Simulation summary

formula; space group; case; functional; remark; result; lab value
C₄TaW₂Zr; #12; at p = 4.5 GPa; optB88-vdW; -; V/N 11.2 Å3/atom; -
Bi₂MnO₉Pb₃; #164; -; r2SCAN; -; "average DOS within approximately ±0.4 eV of the Fermi level 0.085 states/eV per atom; spin polarisation near the Fermi level 7.13 %; largest atomic spin magnetic moment 2.860 Bohr magnetons"; -
AlLaO₄Sr; #107; -; TPSS; doubtful; directionally averaged hole effective mass (harmonic mean) 1.389 mₑ; -
CSn; #160; -; PET-OMat-S+D3(BJ) (machine-learned potential); -; E_f 0.70 eV/atom; -
Ti2Pd3Au4; C2/m; -; PBEsol; without LO-TO splitting; maximum zone-center phonon frequency (no LO-TO splitting) 227 cm-1; -
C₄H₅BrClN₃; #2; -; r2SCAN+D3(BJ); -; V/N 11.8 Å3/atom; volume = 11.97 Å³/atom (158 K, diffraction)
Mg6Si2NF; Fm-3m; -; PBEsol; without LO-TO splitting; maximum zone-center phonon frequency (no LO-TO splitting) 572 cm-1; -
Mg₂PbSn₂Te₅; #107; +1% strain applied along the [110] axis; r2SCAN; -; V/N 31.0 Å3/atom; -
HgPd₂Sc₃; #123; lattice fixed to that of Sc₃Cu₂Hg; vdW-DF-cx; doubtful; average DOS within approximately ±0.2 eV of the Fermi level 0.834 states/eV per atom; -
Pt₃V₂Zn; #123; under biaxial strain of -1.6% in the (110) plane; PBEsol; -; V/N 13.6 Å3/atom; -
CaMn2As2; P4/nmm; -; PBEsol; "not the ground state; doubtful"; average DOS within approximately ±0.2 eV of the Fermi level 0.764 states/eV per atom; -
C₃H₁₂AlN; #160; at p = 2 GPa; HISS; -; calculated bandgap energy 7.39 eV; -